1. ordered Al₁.₅Ga₀.₅O₃ [R3̄, No. 148], R-3 order with 29% unlike pairs: HSE06@PBE calculated energy gap 6.70 eV; vs experimental value: Al1.5Ga0.5O3 (alloy, R-3c): band gap 7.88 eV (film, XPS energy-loss onset)
2. TaSbO₅ [Cmcm, No. 63], at 4.5 GPa: HSE06@PBE calculated energy gap 3.58 eV
3. Li-Mg-Au-Sn compound LiMgAuSn [F4̄3m, No. 216]: optB88-vdW calculated energy gap 0.00 eV
4. yttrium chromite (YCrO₃) [Pm3̄m, No. 221]: PBEsol (remark: not the ground state) calculated energy gap 0.00 eV
5. VPtS2Se2 [C2/m]: PBE+D3(BJ) calculated energy gap 0.00 eV
6. aluminum lead tantalum oxide (AlPb₂TaO₆) [Pmm2, No. 25]: HSEsol calculated energy gap 2.51 eV
7. NbMo2TaS8 [P-6m2], at 1 GPa: PBE+D3(BJ) calculated energy gap 0.00 eV
8. Ir-Rh-Co compound IrRh₂Co₉ [P6̄2m, No. 189]: r2SCAN calculated energy gap 0.00 eV